## H6IrMgNa [F-43m], calcium at the magnesium position, 1 in 4
B3PW91 results
calculated widest band gap in the vicinity of the Fermi level: 5.023 eV
calculated highest occupied to lowest unoccupied eigenvalue gap: 5.023 eV

## O9SnSr3Ti2 [P-3m1], hafnium at the titanium position, 1 in 4
DD-r²SCANH results
calculated widest band gap in the vicinity of the Fermi level: 4.825 eV
calculated highest occupied to lowest unoccupied eigenvalue gap: 4.825 eV

## Br2ClRb [P-1], iodine at the chlorine position, 1 in 6
HSE06 hybrid DFT results
calculated widest band gap in the vicinity of the Fermi level: 3.102 eV
calculated highest occupied to lowest unoccupied eigenvalue gap: 3.102 eV

## As2Ga2InP [Cm]
r2SCAN meta-GGA results
calculated widest band gap in the vicinity of the Fermi level: 0.835 eV
calculated highest occupied to lowest unoccupied eigenvalue gap: 0.835 eV

## CaH2O2 [P-3m1], neutral O interstitial, 45-atom cell
HISS results
calculated widest band gap in the vicinity of the Fermi level: 6.732 eV
calculated highest occupied to lowest unoccupied eigenvalue gap: 6.732 eV

## indium orthovanadate-V, zirconium at the indium position, 1 in 4
PBEsol+U results
calculated widest band gap in the vicinity of the Fermi level: 0.836 eV
calculated highest occupied to lowest unoccupied eigenvalue gap: 0.827 eV

## scheelite-type yttrium vanadate, gold at the vanadium position, 1 in 4
DFT (PBEsol) results
calculated widest band gap in the vicinity of the Fermi level: 1.031 eV
calculated highest occupied to lowest unoccupied eigenvalue gap: 0.000 eV
measured: undoped YVO4 (I41/amd): band gap 3.5 eV

## Ba2BiCa2OP [I4mm], neutral calcium interstitial, 35-atom cell
vdW-DF2 results
remark: doubtful: the moment doesn't fit the electron count, so bands are partly filled on this k-mesh
calculated widest band gap in the vicinity of the Fermi level: 0.420 eV
calculated highest occupied to lowest unoccupied eigenvalue gap: 0.000 eV

## BaCu2O2 [I4_1/amd]
HSE06 hybrid DFT results
calculated widest band gap in the vicinity of the Fermi level: 2.603 eV
calculated highest occupied to lowest unoccupied eigenvalue gap: 2.603 eV

## K3NaSn2Zn2 [Pm], neutral potassium vacancy (site 2 of 3), 32-atom cell
HSE06 hybrid DFT results
remark: doubtful: the moment doesn't fit the electron count, so bands are partly filled on this k-mesh
calculated widest band gap in the vicinity of the Fermi level: 0.287 eV
calculated highest occupied to lowest unoccupied eigenvalue gap: 0.000 eV
net spin magnetization integrated over the cell: 0.750 μ_B
maximum site-projected spin moment: 0.114 μ_B

## Ag2CdSnS2Se2 [Fmm2], O substituting for S, 1 in 8
HSE06 hybrid DFT results
calculated widest band gap in the vicinity of the Fermi level: 0.771 eV
calculated highest occupied to lowest unoccupied eigenvalue gap: 0.771 eV

## CdMgO3Zn [P2/m]
HSE06 hybrid DFT results
calculated widest band gap in the vicinity of the Fermi level: 2.087 eV
calculated highest occupied to lowest unoccupied eigenvalue gap: 2.087 eV

## orthorhombic CuGeO3 [Pmma], Pb substituting for Ge, 1 in 8
revPBE0 results
remark: not the ground state
calculated widest band gap in the vicinity of the Fermi level: 3.013 eV
calculated highest occupied to lowest unoccupied eigenvalue gap: 3.013 eV
net spin magnetization integrated over the cell: 8 μ_B
maximum site-projected spin moment: 0.781 μ_B
measured: undoped CuGeO3 (orthorhombic chain germanate, Pmma): band gap 3.5 eV (optical absorption)

## indium titanate [Cmcm]
HSE06 hybrid DFT results
calculated widest band gap in the vicinity of the Fermi level: 4.195 eV
calculated highest occupied to lowest unoccupied eigenvalue gap: 4.195 eV

## Hg2Zn5Se7 [Imm2]
SG4 results
calculated widest band gap in the vicinity of the Fermi level: 0.428 eV
calculated highest occupied to lowest unoccupied eigenvalue gap: 0.428 eV

## stannite Cu2CdSiTe4 [I-42m], Sb substituting for Cu, 1 in 8
HSE06 hybrid DFT results
calculated widest band gap in the vicinity of the Fermi level: 0.835 eV
calculated highest occupied to lowest unoccupied eigenvalue gap: 0.835 eV

## TiSnS4 [P3m1]
vdW-DF-cx results
calculated widest band gap in the vicinity of the Fermi level: 0.400 eV
calculated highest occupied to lowest unoccupied eigenvalue gap: 0.400 eV

## Ca2Cl5Rb [Immm]
r²SCAN+D4 results
calculated widest band gap in the vicinity of the Fermi level: 5.439 eV
calculated highest occupied to lowest unoccupied eigenvalue gap: 5.439 eV

## AuInZr [F-43m], thallium at the indium position, 1 in 8
RS-DDH results
calculated widest band gap in the vicinity of the Fermi level: 0.574 eV
calculated highest occupied to lowest unoccupied eigenvalue gap: 0.574 eV

## Ga2MnS2Se2 [P1], neutral selenium vacancy (site 1 of 2), 35-atom cell
HSE06 hybrid DFT results
calculated widest band gap in the vicinity of the Fermi level: 2.754 eV
calculated highest occupied to lowest unoccupied eigenvalue gap: 2.754 eV
net spin magnetization integrated over the cell: 25 μ_B
maximum site-projected spin moment: 4.526 μ_B

## CdMg3O6Zn2 [P-4m2], copper at the magnesium position (site 2 of 2), 1 in 12
HISS results
calculated widest band gap in the vicinity of the Fermi level: 3.370 eV
calculated highest occupied to lowest unoccupied eigenvalue gap: 3.370 eV
net spin magnetization integrated over the cell: 1 μ_B
maximum site-projected spin moment: 0.814 μ_B

## monoclinic lanthanum orthotantalate, yttrium at the lanthanum position, 12.5% Y
HSE06 hybrid DFT results
calculated widest band gap in the vicinity of the Fermi level: 5.095 eV
calculated highest occupied to lowest unoccupied eigenvalue gap: 5.095 eV

## MgZnO2 [P63mc]
PBE0 results
calculated widest band gap in the vicinity of the Fermi level: 4.128 eV
calculated highest occupied to lowest unoccupied eigenvalue gap: 4.128 eV
measured: Mg0.5Zn0.5O (alloy): band gap 4.5 eV (film, metastable solid solution)

## thallium hexafluorogermanate [Fm-3m], chlorine at the fluorine position, 1 in 24
evGW@r²SCAN results
calculated widest band gap in the vicinity of the Fermi level: 7.981 eV
calculated highest occupied to lowest unoccupied eigenvalue gap: 7.981 eV

## fergusonite lutetium orthotantalate [C2/c]
LAK results
calculated widest band gap in the vicinity of the Fermi level: 4.779 eV
calculated highest occupied to lowest unoccupied eigenvalue gap: 4.779 eV

## AsCuO4 [I-4]
optB86b-vdW results
calculated widest band gap in the vicinity of the Fermi level: 2.643 eV
calculated highest occupied to lowest unoccupied eigenvalue gap: 0.712 eV

## GaAl5N5P [R3], As substituting for N (site 2 of 3), 1 in 10
r²SCAN0 results
calculated widest band gap in the vicinity of the Fermi level: 3.075 eV
calculated highest occupied to lowest unoccupied eigenvalue gap: 3.075 eV

## PtBr2I2 [P-1], Al substituting for Pt, 1 in 6
rVV10 results
calculated widest band gap in the vicinity of the Fermi level: 0.602 eV
calculated highest occupied to lowest unoccupied eigenvalue gap: 0.000 eV

## C8Si7Ti [Cm], phosphorus at the carbon position (site 6 of 8), 1 in 16
MVS results
calculated widest band gap in the vicinity of the Fermi level: 1.704 eV
calculated highest occupied to lowest unoccupied eigenvalue gap: 0.000 eV

## AlGaTe2 [P-6m2]
HSE06+D3(BJ) results
calculated widest band gap in the vicinity of the Fermi level: 1.195 eV
calculated highest occupied to lowest unoccupied eigenvalue gap: 1.195 eV

## Br3In2P3Si2, cadmium at the indium position in a sheet, 16.7% Cd
HLE16 results
calculated widest band gap in the vicinity of the Fermi level: 1.887 eV
calculated highest occupied to lowest unoccupied eigenvalue gap: 0.000 eV

## RbS2Y [R-3m]
TPSS results
calculated widest band gap in the vicinity of the Fermi level: 2.487 eV
calculated highest occupied to lowest unoccupied eigenvalue gap: 2.487 eV
measured: RbS2Y (R-3m): band gap 4.04 eV (doped, band edge in photoluminescence excitation)